Computed values

[PBE+U] Co5Fe4EuGe4 (I4/mcm, No. 140): average volume per atom = 13.7 Å³ per atom
[revPBE] Ni2GaAl3 (Pmmm), at 3 GPa: average DOS within approximately ±0.2 eV of the Fermi level = 0.503 states/eV per atom
[PET-OMat-S (machine-learned potential)] Pd4BC (I422, No. 97) (remark: without LO-TO splitting): top zone-centre optical mode = 225 cm-1
[DFT-PBE] FeNa3P2 (Ibam, No. 72): maximum spin magnetic moment on a single atom = 2.640 μB
[DFT-PBE] Pd2Pt4Si3 (Amm2, No. 38): formation enthalpy = -0.63 eV atom⁻¹
[PW91] rock salt BaSe, +1.6% biaxial strain in the (001) plane: calculated energy band gap = 2.03 eV [lab value: unstrained BaSe (Fm-3m): band gap = 3.6 eV]
[rev-vdW-DF2] Mo2V2SSe7 (P3m1, No. 156): density = 6.109 g/cm³, mean nearest-neighbour (NN) spacing = 2.492 Å, a-axis lattice constant = 3.293 Å, unit-cell edge length c = 25.43 Å, ⟨dNN⟩ (V site, 6-fold coordination) = 2.461 Å
[PET-OMAD-S (machine-learned potential)] MgZn2S3 (Pmn21): formation enthalpy = -1.02 eV atom⁻¹
[DFT (LDA)] Pt4GeV (P-6m2, No. 187), -2.4% biaxial strain in the (0001) plane: net magnetic moment μ = 0.16 μ_B/atom
[GFN1-xTB (tight binding)] CoNi3Si8 (Cmmm), +1% biaxial strain in the (001) plane: average volume per atom = 14.6 Å³ per atom
[DFT-PBEsol] Ti3HfSi3Ge (Pm, No. 6): formation enthalpy = -0.81 eV atom⁻¹
[DFT-PBEsol] Nb2CrSi6 (C222): calculated energy band gap = 0.00 eV